According to PET-OMAD-S (machine-learned potential), YGaAlN3 (space group Cm) has an enthalpy of formation of -1.22 eV per atom.
According to PBE, SnSTe (space group R3m) has a near-Fermi-level density of states (DOS, window half-width ≈ 0.2 eV) of 0.629 states/eV per atom and an average Fermi velocity of 5.757 10⁵ m/s.
At the HSEsol level, ScAlBN3 (space group P3m1) shows a theoretical min. direct gap of 4.018 eV.
At the PET-OMat-S+D3(BJ) (machine-learned potential) level, monoclinic MgO₄W shows an atomic volume of 11.2 A^3/atom. In the lab, it shows a volume of 11.00 Å³/atom (diffraction).
According to PBE, an atomically thin sheet of BN (+2% biaxial strain in its plane) has an electron affinity χ of 1.39 eV.
At the LDA level, W3MoO12 (space group Pmm2) (remark: doubtful: it includes the strain energy of another functional's geometry) shows an enthalpy of formation of -2.52 eV per atom.
According to MS2, Al₅As₆In (space group P3m1) (+3.6% shear strain between [1-100] and [11-20]) has an orientationally averaged effective hole mass (harmonic average) of 0.287 m_0.
According to SCAN, body-centered cubic Ag has a stiffness matrix element C44 of 70.14 GPa and a VRH Poisson's ratio of 0.412. In the lab, Ag (Fm-3m) shows a Poisson's ratio of 0.38 (298 K).
At the PBE level, an atomically thin sheet of HfSe₄Sn shows a theoretical band-gap energy of 0.00 eV.
At the GLLB-SC level, AlBN2 (space group P3m1) (-2% biaxial strain in the (0001) plane) shows an orientationally averaged effective hole mass (harmonic average) of 0.777 m_0.
According to PET-OMAD-S (machine-learned potential), WGeSi (space group C2/m) (+2.4% biaxial strain in the (010) plane, other dimensions held) has an E_strain of 23.72 meV atom⁻¹ and a mean in-plane normal stress in the tension-positive convention of 10.56 GPa.
According to GW (G₀W₀@LDA), 1T-Se₂Sn has a theoretical min. direct gap of 1.233 eV. Measurements on Se2Sn (P-3m1) find a smallest direct gap of 1.62 eV (CdI2 type (C6), direct transition, optical absorption).
At the PBE level, Cl₁₂Cs₄GeHf (space group R-3m) shows a conduction-band effective mass of 1.38 m_0.
At the HSE06@PBE level, MgO₂Zn (space group Cm) shows a theoretical band-gap energy of 3.59 eV. In the lab, Mg0.5Zn0.5O (alloy) shows a band gap of 4.5 eV (film, metastable solid solution).
At the WC level, GaInTe₂ (space group I222) (+1% biaxial strain in the (100) plane) shows an atomic volume of 29.7 A^3/atom.
At the PBE level, AlN₇Ti₆ (space group C2/m) shows an average of the 6 shortest interatomic distances from the Ti site of 2.125 Å.
At the PBEsol level, Ba₂CeO₆Zr (space group P4/mmm) (+1.2% uniaxial strain along [110]) shows an E_strain of 1.434 meV atom⁻¹ and a longitudinal stress in uniaxial tension (+) or compression (−) of 2.559 GPa.
At the PET-MAD-S 1.6 (machine-learned potential) level, SeTeZn₂ (space group R-3m) shows a lowest optical phonon frequency at Γ (imaginary shown as negative) of -52.89 cm⁻¹.
According to PET-OMat-S (machine-learned potential), CrNiP₂ (space group P-3m1) has a lowest optical phonon frequency at Γ (imaginary shown as negative) of 183.2 cm⁻¹.
At the PBE level, MgTlH3 (space group Pm-3m) (+1% biaxial strain in the (110) plane) shows an atomic volume of 13.4 A^3/atom.
At the rev-vdW-DF2 level, AlB₂N₃ (space group Cm) shows an atomic volume of 9.0 A^3/atom.
At the PBEsol level, AlInN₆Sc₄ (space group Cm) shows an atomic volume of 11.0 A^3/atom.
At the PET-OMat-S (machine-learned potential) level, Al₂CNZr₄ (space group P-3m1) shows a bulk modulus of 123 GPa.
According to rSCAN, InScO3 (space group R3c) has a theoretical min. direct gap of 3.241 eV.